DFT results

## Mg3Pb3Se5Te [P3m1]
PBEsol+SOC results
calculated lowest direct band-gap energy E_dir: 1.046 eV

## tetragonal SiS2 [I-42d], +0.8% biaxial strain in the (110) plane
M06 results
calculated lowest direct band-gap energy E_dir: 5.131 eV

## Cs2Cd2SSe2 [C2/m], -2% biaxial strain parallel to (100)
RS-DDH results
calculated lowest direct band-gap energy E_dir: 2.893 eV

## PbTi2O5 [Pmmn], under 3 GPa pressure
GW (G₀W₀@PBE) results
calculated lowest direct band-gap energy E_dir: 4.081 eV

## monoclinic Cu2GeS3, -0.75% biaxial strain parallel to (001)
GGA-PBEsol results
calculated lowest direct band-gap energy E_dir: 0.190 eV
experimental value: unstrained Cu2GeS3 (Cc): band gap 1.65 eV (powder, 295 K, quantum-efficiency edge)

## TlInSeCl6 [I-4], uniaxial strain ε = -2.4% along [001]
evGW@r2SCAN results
calculated lowest direct band-gap energy E_dir: 4.612 eV

## BaYCuS3 [Cmcm], +2.25% shear strain between [001] and [010]
HISS results
calculated lowest direct band-gap energy E_dir: 2.814 eV
E(ε) − E(0): 0.405 meV atom⁻¹
shear stress σ_s: 0.257 GPa

## InGa2AlAs4 [Amm2]
DSH results
calculated lowest direct band-gap energy E_dir: 1.407 eV

## ScSn3C3N [Pm]
LDA results
calculated lowest direct band-gap energy E_dir: 1.512 eV

## MgLaCuP2 [P3m1]
WC results
calculated lowest direct band-gap energy E_dir: 1.152 eV

## CdPbSTe [Pmm2]
HSE results
calculated lowest direct band-gap energy E_dir: 0.724 eV
arithmetic mean of the Voigt and Reuss shear moduli: 15.28 GPa
E_Hill: 39.39 GPa
isotropic Poisson ratio (VRH): 0.288
longitudinal wave speed c_L in a polycrystal: 2.803 km/s
transverse sound velocity v_t of the polycrystalline aggregate: 1.528 km/s

## La2O3 [R-3]
HSE results
calculated lowest direct band-gap energy E_dir: 5.196 eV
experimental value: La2O3 (C-form, Ia-3): optical gap 5.6 eV (film, onset of strong absorption, UV absorption edge)

## rock-salt CaO, [110], [001] shear strain component = +3.6%
r2SCAN-L results
calculated lowest direct band-gap energy E_dir: 4.171 eV
experimental value: unstrained CaO (NaCl type, Fm-3m): smallest direct gap 6.88 eV (single crystal, 2 K, direct gap at X point)

## CuHg2BS4 [I-4], +0.75% uniaxial strain along [100]
HSE12s results
calculated lowest direct band-gap energy E_dir: 1.377 eV

## Cu2HgTiSSe3 [Cm], +3% shear strain between [001] and [010]
TASK results
calculated lowest direct band-gap energy E_dir: 0.516 eV

## AlSiTe3 [P-31m], using the InSiTe3 cell parameters
HISS+SOC results
calculated lowest direct band-gap energy E_dir: 1.936 eV